Si7C (I-42m), at 7.5 GPa; r2SCAN meta-GGA; V/N 16.2 A^3/atom
ordered In$_{0.75}$Ga$_{0.25}$P$_{0.75}$As$_{0.25}$ (#38); HSE06 hybrid DFT; V/N 25.0 A^3/atom
HfSn$_3$Se$_8$ (#164); rVV10; V/N 26.9 A^3/atom
W$_3$Pt$_6$CoCu$_2$ (#65); SevenNet-l3i5 (machine-learned potential); V/N 14.6 A^3/atom
ScGe$_2$SbSe$_2$S$_3$ (#8); DFT (PBEsol); V/N 22.7 A^3/atom
Ga2TeSe (P-6m2); rVV10; V/N 28.5 A^3/atom
M'-YTaO$_4$ (#13); SOGGA11 (remark: doubtful: this method may have relaxed the cell to another structure than the given one); V/N 13.3 A^3/atom; vs measured: volume 12.22 Å³/atom (diffraction)
Cs$_3$SO$_4$F (#215); MS2; V/N 23.3 A^3/atom
In$_3$AlNSb$_3$ (#38); HSE06 hybrid DFT; V/N 27.9 A^3/atom
Ag$_2$ZnSiO$_4$ (#7), +0.5% [001] uniaxial strain; SG4; V/N 12.8 A^3/atom; vs measured: unstrained Ag2ZnSiO4 (Pc): volume 12.98 Å³/atom (diffraction)
PdSbAs (#31); HSE12; V/N 20.8 A^3/atom
SrIn$_2$O$_4$ (#62), (001) biaxial strain, ε = -0.8%; r2SCAN meta-GGA; V/N 13.2 A^3/atom; vs measured: unstrained SrIn2O4 (Pnma): volume 13.10 Å³/atom (diffraction)